Simulation summary

RuGe₃O₈ in Immm; r2SCAN meta-GGA; ρ: 6.376 g/cm^3; mean distance to the closest neighbouring atom: 1.895 angstrom; unit cell dimension a: 5.911 angstrom; unit-cell parameter b: 6.244 angstrom; c-axis length: 6.308 angstrom; mean distance d_avg of the 6 nearest atoms from the Ge site: 1.901 angstrom
V₃W₂ in R3̄m; SevenNet-l3i5 (machine-learned potential); VRH shear modulus G: 44.49 GPa; E_Hill: 125.2 GPa; elastic tensor component C11: 270.1 GPa; elastic tensor component C12: 177.9 GPa; elastic tensor component C13: 210.8 GPa; elastic tensor component C33: 329.9 GPa
ordered Sr₁.₅Ca₁.₅Pb₅ in C2; r2SCAN meta-GGA; V/N: 32 Å³/atom
Ti₂Mo₂Ru in I4/mmm, +2.4% [100] uniaxial strain; TPSS; computed VBM–CBM gap: 0.0 eV
HfMn₂Zn₃ in P4/mmm; PBEsol+DMFT (remark: not the ground state); largest screened d-shell local moment in the paramagnetic phase: 3.315 μB; instantaneous d-shell moment (maximum over sites): 3.481 μB
EuPtGe₃ in I4mm; DFT (PBEsol); net magnetic moment μ: 1.4 μB/atom [experiment: saturation moment per atom = 1.3 μB (BaNiSn3-type tetragonal, single crystal, in a saturating field, 1.85 K, magnetisation)]
ZrCrIr6 in P4/mmm; DFT (PBEsol); VRH shear modulus G: 193.5 GPa; E_Hill: 482.8 GPa; elastic tensor component C11: 578.9 GPa; elastic tensor component C12: 137.2 GPa; elastic tensor component C13: 233.3 GPa; elastic tensor component C33: 505.4 GPa
Mn3Ge in Pm-3m; r2SCAN meta-GGA (remark: doubtful); V/N: 14 Å³/atom
CrB₂ in R3̄m, biaxially strained by +1.2% in the (101̄0) plane; DFT (PBEsol); average DOS within approximately ±0.2 eV of the Fermi level: 0.417 states/eV per atom; energy difference ΔE with respect to the unstrained lattice: 4.845 meV atom⁻¹; half-trace of the in-plane stress tensor (compression negative): 8.211 GPa
C₂H₄N₄ in P2₁/c, under 0.5 GPa; evGW0@PBEsol; computed minimum direct band gap: 7.820 eV
Ni₁₂InSi₃ in P4/mmm; WC; average DOS within approximately ±0.4 eV of the Fermi level: 0.834 states/eV per atom
RaMgSbH in P3m1, on the lattice of RaMgAsH; HSE06 hybrid DFT; electron effective mass m*: 0.28 mₑ
Pb₄H₈N₂S₂ in C2/c; rVV10; bulk modulus B: 14 GPa
La₂HfRh₄Ge₃ in P4̄m2, biaxially strained by +2% in the (100) plane; r2SCAN meta-GGA; V/N: 20 Å³/atom
HfNi₂Si₂ in I4/mmm, -1.5% [100] uniaxial strain; PBEsol+DMFT; largest screened d-shell local moment in the paramagnetic phase: 0.056 μB; instantaneous d-shell moment (maximum over sites): 0.962 μB; quasiparticle mass renormalization: 1.137
Nb₃Zn₂ in I4/mmm, at the lattice parameters of Nb₃Au₂; r2SCAN+SOC; average DOS within approximately ±0.2 eV of the Fermi level: 0.764 states/eV per atom